1. klockmannite CuSe in P63/mmc: PBE+D3 lattice constant a 3.971 Å, lattice constant c 17.213 Å [expt.: a = 3.94, c = 17.26 Å (hexagonal)]
2. ZrGeO4 in I41/a: DFT (r2SCAN) bulk modulus 226 GPa [expt.: bulk modulus 238 GPa]
3. Ga2 O4 Sr1 in P21/c: HSE06+D3 energy of formation -2.39 eV per atom
4. cotunnite-type SrH2: optB88-vdW theoretical least direct gap 4.02 eV
5. rock-salt BaSe in Fm-3m, on the r2SCAN+rVV10 structure: DD-r2SCANH with spin-orbit coupling theoretical band gap 3.34 eV [expt.: band gap 3.6 eV]
6. SmAlO3 in Pnma: r2SCAN+D3 electronic permittivity 4.10
7. rock-salt KCl: vdW-DF3-opt2 theoretical least direct gap 5.06 eV [expt.: band gap 8.5 eV (NaCl type)]
8. pyrite-type OsS2 in Pa-3: DFT (r2SCAN) volume 14.9 Å³ per atom [expt.: volume 14.79 Å³/atom (diffraction)]
9. L21 Ni2TiGa: optB88-vdW net moment 0.00 μB per atom
10. Li2PbGeS4 in I-42m: optB86b-vdW volume 20.8 Å³ per atom
11. Ba3Zr2S7 in P42/mnm: PBE0 theoretical least direct gap 2.38 eV [expt.: band gap 1.28 eV (single crystal, 295 K, photoluminescence peak)]
12. rhombohedral perovskite LaAlO3: r2SCANh theoretical least direct gap 5.26 eV [expt.: band gap 5.6 eV (perovskite)]
13. wurtzite BeO, at the r2SCAN geometry: CAM-B3LYP theoretical least direct gap 13.15 eV [expt.: band gap 10.6 eV]
14. Heusler Ni2ZrAl: LAK lattice constant a 6.177 Å [expt.: a = 6.12 Å]
15. Mn1 O4 W1 in P2/c: LAK spin moment of Mn 4.15 μB [expt.: ordered moment 4.42 μB (for Mn)]
16. chalcopyrite CuGaS2 in I-42d: rev-vdW-DF2 energy of formation -0.62 eV per atom
17. NaFeO2 in Pna21: hybrid DFT (HSE06) spin moment of Fe 3.74 μB [expt.: ordered moment 4.2 μB (β, for Fe, 290 K)]
18. Ba3 Cl1 O10 P3 in Pca21: LAK energy of formation -2.97 eV per atom
19. Nb2 S11 Tl4 in P-1: DFT (PBE) theoretical least direct gap 1.28 eV
20. D024 TiPd3 in P63/mmc: LAK lattice constant a 5.617 Å, lattice constant c 9.174 Å [expt.: a = 5.49, c = 8.98 Å (DO24)]
21. brownmillerite-type Ca2Fe2O5: r2SCAN+U, at 300 K with vibrations volume 12.6 Å³ per atom [expt.: volume 12.46 Å³/atom (diffraction)]
22. Fe1 Gd1 O3 in Pnma: rVV10 spin moment of Gd 6.78 μB, spin moment of Fe 3.49 μB
23. hexagonal La2O3: SCAN elastic constant C33 135 GPa, elastic constant C44 63.4 GPa, elastic constant C66 44.0 GPa
24. C15 ScAl2: hybrid DFT (HSE06) energy of formation -0.52 eV per atom [expt.: formation enthalpy -141.6 kJ/mol (reaction calorimetry)]
25. defect chalcopyrite ZnGa2S4: r2SCAN-L energy of formation -0.85 eV per atom
26. B4 C1 in Cm: SCAN energy of formation -0.13 eV per atom [expt.: B4 C1 (R-3m): formation enthalpy -17.1 kcal/mol (298 K)]
27. InTe-II: PBE+D3 (remark: the same as its TO mode, since it is a metal in this method) LO phonon at Γ 91.2 cm⁻¹
28. Cl1 Hg1 in I4/mmm: DFT (PBE) lattice constant a 4.772 Å, lattice constant c 11.051 Å [expt.: a = 4.478, c = 10.91 Å (calomel, 299 K, X-ray diffraction)]
29. monoclinic CuO in C2/c: r2SCAN+U energy of formation -0.80 eV per atom [expt.: formation enthalpy -157.3 kJ/mol (monoclinic)]
30. chalcopyrite MgSiP2, at the r2SCAN geometry: QSGW theoretical band gap 2.65 eV [expt.: band gap 2.34 eV (chalcopyrite, UV-vis-NIR transmittance)]
31. Fe1 Nb1 Sb1 in F-43m: MS2 volume 17.1 Å³ per atom
32. low-BaSi2O5: DFT (LDA) lattice constant a 13.305 Å, lattice constant b 7.592 Å, lattice constant c 4.553 Å [expt.: a = 13.53, b = 7.69, c = 4.63 Å (diffraction, on the paper's own axes)]